Computed values

* hcp Hf: BLYP incompressibility 102 GPa; vs observed: bulk modulus 109 GPa (300 K)
* chalcopyrite ZnGeP2: r²SCAN incompressibility 84 GPa; vs observed: bulk modulus 79 GPa (energy-dispersive x-ray diffraction in a diamond anvil cell)
* GaSb: r²SCAN incompressibility 53 GPa; vs observed: bulk modulus 56.4 GPa (single crystal, 298 K, from single-crystal elastic constants)
* cubic Bi12TiO20 (space group I23, #197): r2SCAN+D4 incompressibility 65 GPa
* wolframite-type MgWO4 (space group P2/c, #13): vdW-DF-cx, under hydrostatic pressure incompressibility 140 GPa; vs observed: bulk modulus 160 GPa (wolframite, powder, high-pressure x-ray diffraction)
* Ni31Si12 (space group P321): r²SCAN incompressibility 223 GPa
* portlandite Ca(OH)2: PBEsol incompressibility 39 GPa; vs observed: bulk modulus 32.4 GPa (trigonal portlandite (brucite group), single crystal, Brillouin spectroscopy)
* Be3Al2Si6O18 (space group P6/mcc): AM05 incompressibility 174 GPa; vs observed: bulk modulus 181 GPa (beryl, 298 K, adiabatic, isotropic average)
* fluorite EuF2: vdW-DF-cx incompressibility 72 GPa; vs observed: bulk modulus 64.4 GPa (fluorite, single crystal, 300 K, adiabatic, from single-crystal constants, ultrasonic pulse)
* hexagonal Lu (space group P63/mmc, #194): vdW-DF-cx incompressibility 50 GPa; vs observed: bulk modulus 50 GPa
* B2 RuAl (space group Pm-3m, #221): HSE06 incompressibility 226 GPa; vs observed: bulk modulus 208 GPa
* reedmergnerite (NaSi3BO8): PBE, Reuss's bound, as under hydrostatic pressure incompressibility 62 GPa; vs observed: bulk modulus 69.8 GPa (triclinic feldspar, B ordered in T1o, single crystal, 300 K, high-pressure single-crystal X-ray diffraction)